Simulation summary

vdW-DF3-opt2 predicts that AgNbO₃ (silver metaniobate) [P4mm] has a calculated smallest direct gap of 1.702 eV. As measured, AgNbO3 (Pbcm) has a band gap of 2.8 eV (polycrystal, UV-vis absorption). HSE06 predicts that SrNiAuCd [R3m] has a formation energy of -0.27 eV/atom.